cubic antiperovskite Ca3GeO (#221) / HSE06 / calculated E_gap 0.5 eV [measured: Ca3GeO (Imma): band gap = 0.8 eV (powder, diffuse reflectance)]
Nd(SO4)(OH) (P21/c) / r2SCAN shifted to the HSE06 gap (remark: 4f levels left out) / direct optical absorption onset E_onset at 1 μm⁻¹ 7.66 eV / calculated optical absorption onset relative to E_g 0.28 eV / direct optical absorption onset E_onset at 10 μm⁻¹ 7.85 eV / coefficient of direct absorption for 589 nm light 0.00 per μm / photovoltaic efficiency limit of a 0.5 μm film from direct optical transitions 0.0 %
Cu2MgSiTe4 (I-42m) / r2SCAN+rVV10 / principal EFG component V_zz at the Cu site -0.41 ×10²¹ V/m² / η_Q(Cu) 0.00 / magnitude of C_Q(Cu) 2.17 MHz / highest nuclear quadrupole resonance frequency of copper 1.08 MHz / principal EFG component V_zz at the Mg site 0.65 ×10²¹ V/m² / η_Q(Mg) 0.00
ZrPtP (#187) / r2SCAN / ω_p 4.50 eV / rms Fermi velocity ⟨v_F²⟩^(1/2) 4.75 ×10⁵ m/s / bulk resistivity × electron mean free path 12.7 ×10⁻¹⁶ Ω m² / smallest principal plasma frequency 3.97 eV / maximum plasma energy ħω_p 5.42 eV / product of bulk resistivity and mean free path (ρ_0λ) along the optimal axis 8.58 ×10⁻¹⁶ Ω m²
PtGeSb (#14) / r2SCAN / onset of interband transitions 0.31 eV / fraction of incident sunlight absorbed by an opaque specimen 47 % / visible transmittance T_vis at a film thickness of 10 nm 15 % / width of the photon-energy range with hyperbolic dispersion 0.00 eV / interband ε_2 averaged over 800–2500 nm 18
CuZnP2O7 (P-1) / r2SCAN / shear modulus 53.4 GPa / E 140 GPa / Poisson's ratio 0.31 / density 4.23 g/cc / hydrostatic bulk modulus 115 GPa / Ranganathan–Ostoja-Starzewski anisotropy index 1.2
Ti4NiRu3 (#47) / r2SCAN / bulk modulus B 210 GPa
C14H10BrNO2 (#9) / r2SCAN+rVV10 / electron DOS mass m_de 11 mₑ / effective conduction band density of states (300 K) 8.7e+20 cm⁻³ / ΔE to next CB 0.00 eV / effective mass of holes 24 mₑ / density-of-states mass m_d* for holes 15 mₑ / effective valence band density of states (300 K) 1.5e+21 cm⁻³
AuCrTe4 (#10) / r2SCAN+rVV10 / single-crystal elastic constant C44 28.1 GPa / single-crystal elastic constant C55 28.6 GPa / single-crystal elastic constant C66 29.6 GPa / single-crystal elastic constant C15 4.5 GPa / single-crystal elastic constant C25 -17.5 GPa / single-crystal elastic constant C35 2.1 GPa
Cu2(PO4)F (C2/c) / HSE06 / max abs(m) in Cu atomic spheres 0.80 Bohr magnetons
K2SiS4 (#12) / r2SCAN+rVV10 / volume 26 A^3/atom
Ca3IrGa3Ge2 (#189) / r2SCAN / bulk modulus B 74 GPa